HfTiO4 in P63
functional: PBEsol
bulk modulus B: 87 GPa
experiment: HfTiO4 (columbite-type (alpha-PbO2), disordered cations, Pbcn): bulk modulus 147 GPa (ceramic, 300 K, high-pressure x-ray diffraction)

Ge2VSbTe5 in P3m1, biaxially strained by -0.8% in the (0001) plane
functional: LDA
total magnetic moment per atom: 0.23 μ_B/atom

Mg3HgZn2O6 in Cm
functional: PBEsol
enthalpy of formation: -1.88 eV/atom

MgZn2O3 in P3m1
functional: PBE
mean atomic volume: 12.3 Å³/atom

Pd3Au2NiSn2 in Pmm2
functional: PBEsol
density of states within about 0.2 eV of the Fermi energy: 0.489 states/eV per atom

Pb2SO5 in C2/m, +1% biaxial strain in the (001) plane
functional: HSE06@PBE
calculated minimum vertical band gap: 4.459 eV

NbW3S8 in P-6m2, +1% uniaxial strain along [0001]
functional: r2SCAN
density of states within about 0.4 eV of the Fermi energy: 0.182 states/eV per atom

Ti2AgCu3Al2 in Pm, biaxially strained by -4.5% in the (010) plane
functional: PBE
mean atomic volume: 14.0 Å³/atom

NaLiAu2Se2 in P4mm
functional: PET-OMat-S (machine-learned potential)
enthalpy of formation: -0.46 eV/atom

PdCuAl2 in P-3m1
functional: PBEsol
mean atomic volume: 15.7 Å³/atom

Sc5InN6 in C2/m, ε_biax = +1.6% in the (001) plane, all other strains zero
functional: PBE
calculated minimum vertical band gap: 0.951 eV

alpha-MoSi2 in I4/mmm, +1.2% uniaxial strain along [001]
functional: PET-MAD-S 1.6 (machine-learned potential)
remark: without LO-TO splitting
highest phonon wavenumber at q = 0 (without LO–TO splitting): 404 cm-1
experiment: unstrained MoSi2 (I4/mmm): highest zone-centre phonon 440 cm⁻¹ (Raman scattering)

Ga4SeS3, 2D slab, uniaxial ΔL/L_0 = -1.6% along the in-plane direction orthogonal to a shortest lattice vector
functional: r2SCAN+D3(BJ)
calculated energy band gap: 2.83 eV

GaAl2As2Bi in P3m1
functional: r2SCAN+D4
enthalpy of formation: -0.28 eV/atom

InGaSe2, 2D slab, +0.8% uniaxial strain along the shortest lattice vector
functional: HSE06@PBE
calculated minimum vertical band gap: 2.561 eV

YScGaN3 in Imm2, at p = 15 GPa
functional: PBEsol
a: 3.130 Å
cell length b: 4.546 Å
cell parameter along the c axis: 9.284 Å
volumetric mass density: 6.175 g/cm3
⟨d_NN⟩: 2.150 Å
shortest Sc–X distance (X in the first shell): 2.137 Å